| crystal | symmetry | system | functional | remark | result | measured |
|---|---|---|---|---|---|---|
| TlTa2Te4 | R-3m, no. 166 | - | r²SCAN+rVV10 | the magnetic order is undecided | magnetic moment 0.00 Bohr magnetons per atom | - |
| BiSbS3 | P21/m | - | DFT (r2SCAN) | - | ε(0) 51.0 | - |
| KNaTiO3 | I4mm, no. 107 | - | DFT (r2SCAN) | - | volume per atom 14.1 Å^3/atom | - |
| TaMoTc2 | Fm-3m, no. 225 | - | DFT (r2SCAN) | - | r2SCAN electron-phonon resistivity at 300 K in the lowest-resistivity direction 26.65 μΩ·cm; resistivity anisotropy ρ_max/ρ_min (r2SCAN) 1; r2SCAN electron-phonon resistivity at 77 K in the Ziman approximation 3.68 μΩ·cm; temperature coefficient of the phonon-limited resistivity at 300 K in r2SCAN 0.37 % per K; Drude mean free time of electrons at 300 K from the r2SCAN functional 5.9 fs; intraband plasma energy at the r2SCAN level 5.60 eV | - |
| La2Bi3Te3I9 | Cm, no. 8 | - | HSE06+D3 | - | calculated energy gap 1.09 eV | - |
| K4In14Bi9 | R3m, no. 160 | - | r²SCAN+rVV10 | - | magnetic moment 0.00 Bohr magnetons per atom | - |
| Al2O3 | Pna21, no. 33 | - | DFT (r2SCAN) | - | maximum longitudinal piezoelectric constant e33 0.96 C/m2; maximum longitudinal piezoelectric strain coefficient 3.3 pC/N; g33,max 31.4 mV m/N; largest shear piezoelectric strain constant 4.1 pC/N; hydrostatic piezoelectric charge coefficient 1.1 pC/N; max. k_t² 2.3 % | - |
| Na2Hg3PbBi4 | P4/mmm | - | r²SCAN, from the optical spectrum | - | Drude plasma energy ħω_p 5.10 eV | - |
| LiBa2CuAs2 | P-6m2, no. 187 | - | r²SCAN+rVV10 | - | effective mass of electrons 1.51 m_e | - |
| Tl2AgScCl6 | C2/m, no. 12 | - | hybrid DFT (HSE06) | - | calculated energy gap 4.50 eV | - |
| wolframite-type GaNbO4 | - | - | hybrid DFT (HSE06) | - | calculated smallest direct band-gap energy Eg,dir 4.82 eV | - |
| Zr2CoCuSn2 | P3m1, no. 156 | - | DFT (r2SCAN) | - | width of the photon-energy interval showing hyperbolic behaviour 0.00 eV; CIELAB chroma C*ab 4; CIE 1976 lightness (L*) 77; CIELAB red–green component -2; CIELAB b* 4; total solar absorptance of a smooth, flat surface 48 % | - |
| Re3Tc | Pm-3m, no. 221 | - | DFT (LDA) | - | volume per atom 14.2 Å^3/atom | - |
| LuYCu2Sn2 | P3m1, no. 156 | - | DFT (r2SCAN) | - | E_f -0.64 eV per atom | - |
| LiMg2In | F-43m | no spin | DFT (r2SCAN) | - | E_f -0.18 eV per atom | - |
| BaSn3Sb4 | Pm-3m, no. 221 | - | DFT-PBEsol | - | calculated energy gap 0.00 eV | - |
| SrMg2Sb2 | P-3m1 | - | r²SCAN+rVV10 | - | lowest principal lattice thermal conductivity at 300 K from the phonon Boltzmann equation with r2SCAN force constants 7.79 W/m·K; wave-like tunneling fraction of the lattice thermal conductivity at 300 K from the Boltzmann transport equation with r2SCAN 1 %; anisotropy factor κ_lat(max)/κ_lat(min) at T = 300 K from the BTE with the r2SCAN meta-GGA 1.06; phonon MFP at 50% of cumulative κL at 300 K from the Boltzmann transport equation with r2SCAN 45.6 nm; mean κ_lat at 300 K with no phonon–isotope scattering (r2SCAN phonon BTE) 8.26 W/m·K; Γ_4ph/Γ_total of heat-carrying phonons at 300 K (r2SCAN, BTE) 11 % | - |
| BaSrNCl | R3m | - | hybrid DFT (HSE06) | - | calculated energy gap 2.46 eV | - |
| SrRu2 | Fd-3m, no. 227 | - | DFT (r2SCAN) | - | largest local moment 1.15 μB; μ0M 0.45 T; abs(P(EF)) 13 %; energetic preference for ferromagnetism over the lowest-lying alternative ordering 60.6 meV per magnetic atom | - |
| Cu4TeS3 | P-43m, no. 215 | - | r²SCAN+rVV10 | - | spin polarization P of the electric current (P < 0 for minority spin) 0.0 %; vF (rms) 4.42 10⁵ m/s; smallest principal plasma frequency 3.73 eV; electron mean free path–resistivity product λρ_0 17.5 10⁻¹⁶ Ω m²; ρλ figure of merit along the optimum axis 17.5 10⁻¹⁶ Ω m²; highest ρλ among the transport axes 17.5 10⁻¹⁶ Ω m² | - |
| YScS3 | Pnma | - | hybrid DFT (HSE06) | - | E_f -2.23 eV per atom | - |
| K4Zr3Se14 | C2/c, no. 15 | - | r²SCAN+rVV10 | - | volume per atom 29.9 Å^3/atom | - |
| NaCl-type CdTe | - | - | DFT (r2SCAN) | - | volume per atom 28.1 Å^3/atom | CdTe (F-43m): volume = 34.01 Å³/atom (diffraction) |
| RbSeO2F | Cc, no. 9 | - | DFT (r2SCAN) | - | volume per atom 18.5 Å^3/atom | - |
| Tb5O4I3Cl4 | R-3 | - | hybrid DFT (HSE06) | 4f levels left out | calculated smallest direct band-gap energy Eg,dir 4.07 eV | - |
| NaTbW2O8 | P1, no. 1 | - | DFT (r2SCAN) | without LO-TO splitting | highest optical phonon frequency at Γ 920 cm^-1 | - |
| CsNaO2 | P63/mmc | - | DFT (r2SCAN) | - | volume per atom 18.8 Å^3/atom | - |
| Cs3BiF6 | Fm-3m, no. 225 | - | hybrid DFT (HSE06) | - | magnetic moment 0.00 Bohr magnetons per atom | - |
| LiCdInS2 | R3m | - | DFT (r2SCAN) | - | calculated density 4.47 g/cm3 | - |
| Cs2AgSb | Cmcm, no. 63 | - | r²SCAN+rVV10 | - | E_f -0.50 eV per atom | - |
| Ti2PoO6 | P-31m | - | r²SCAN+rVV10 | - | E_f -2.64 eV per atom | - |
| LiTe2 | P-3m1, no. 164 | - | r²SCAN+rVV10 | - | volume per atom 25.6 Å^3/atom | - |